Simulation summary

With GGA-PBEsol, we obtain for Hg3Be5S7Se (P3m1) (+2.4% biaxial strain in the (10-10) plane) an atomic volume of 18.8 Å³/atom.
With HSE06+D3, we obtain for C2H6N10S2 (P-1) (remark: doubtful) a direction-averaged hole mass mh (harmonic mean) of 1.524 mₑ.
With GGA-PBEsol, we obtain for LiGeN (Pnma) a mass per unit volume of 2.085 g/cm3, a mean NN distance of 1.786 angstrom, a cell length a of 9.220 angstrom, a cell parameter along the b axis of 3.644 angstrom, a cell parameter along the c axis of 8.871 angstrom and an average first-shell bond length around the Ge site of 1.683 angstrom.
With HSE, we obtain for HfTi5Sn2O (Cm) (in the unit cell of Ti5CrSn2O) a theoretical Eg of 0.00 eV.
Calculations on Pb4SSe2Te (I-42m) with r²SCAN (remark: doubtful) yield a direction-averaged hole mass mh (harmonic mean) of 0.573 mₑ.
With SevenNet-0 (machine-learned potential), we obtain for TiSi3O8 (P2/m) (+0.5% (001) biaxial strain) a strain energy of 0.640 meV/atom and a ⟨σ∥⟩ (tension positive) of 2.362 GPa.
With rVV10, we obtain for C8H8N2O2 (C2/c) (at 1.5 GPa) an atomic volume of 8.4 Å³/atom. In the lab, C8H8N2O2 (C2/c) at ambient pressure shows a volume of 9.38 Å³/atom (133 K, diffraction).
With r²SCAN, we obtain for Cr5Mo2 (I4/mmm) an atomic volume of 12.6 Å³/atom.